First-principles data

crystal & symmetry & case & method & volume [Å³/atom] & experiment \\
\hline
AlBAs$_{2}$ & Pmma, No. 51 & - & LDA & 20.1 & - \\
ordered Hf$_{0.5}$Ti$_{0.5}$Se$_{2}$ & P2$_{1}$/m, No. 11 & P21/m ordering, 50% unlike pairs & SevenNet-0 (machine-learned potential) & 22.1 & - \\
In$_{3}$PAs$_{2}$ & I$\bar{4}$m2, No. 119 & - & PBEsol & 27.2 & - \\
wurtzite zinc(II) selenide & P6$_{3}$mc, No. 186 & - & Stillinger-Weber (force field) & 22.8 & volume = 22.39 Å³/atom (diffraction) \\
Cs2SiF6 & Fm-3m & +1% uniaxial strain along [111] & PET-MAD-S 1.6 (machine-learned potential) & 19.5 & unstrained Cs2SiF6 (Fm-3m): volume = 19.52 Å³/atom (diffraction) \\
In$_{2}$Ga$_{2}$SeTe$_{3}$ & Fmm2, No. 42 & - & MACE-MPA-0 (machine-learned potential) & 30.5 & - \\
ordered Hf$_{0.5}$Ti$_{0.5}$O$_{2}$ & C2/m, No. 12 & uniaxially strained by +3% along [010] & PBEsol & 12.9 & - \\
HfTiTaN$_{3}$ & P3m1, No. 156 & - & MACE-MPA-0 (machine-learned potential) & 10.7 & - \\